Calculated properties

With r2SCAN, we obtain for MgCd2Hg2Se5 [C2, No. 5] a volume of 28.6 Å³/atom.
With r2SCAN, we obtain for tetragonal perovskite SrSnO3 (at 3 GPa) a volume of 13.1 Å³/atom. Measurements on SrSnO3 (Pnma) at ambient pressure find a volume of 13.13 Å³/atom (diffraction).
With GFN1-xTB (tight binding), we obtain for Ag9Li [Pmmm] a volume of 18.6 Å³/atom.
With rVV10, we obtain for C8H5BrN2O6 [P-1, No. 2] a volume of 11.3 Å³/atom.
Calculations on CuAlF4 [P-43m] (at 4 GPa) with PBEsol yield a volume of 12.8 Å³/atom.
Calculations on CS2 [P4_2/mnm, No. 136] (at 0.5 GPa) with HSE06+D3 yield a volume of 27.6 Å³/atom.
Calculations on PdTe5 [C2/m, No. 12] with PET-OMat-S (machine-learned potential) yield a volume of 29.5 Å³/atom.
Calculations on CoAg3Cu4 [P2/m, No. 10] with SevenNet-0 (machine-learned potential) yield a volume of 14.2 Å³/atom.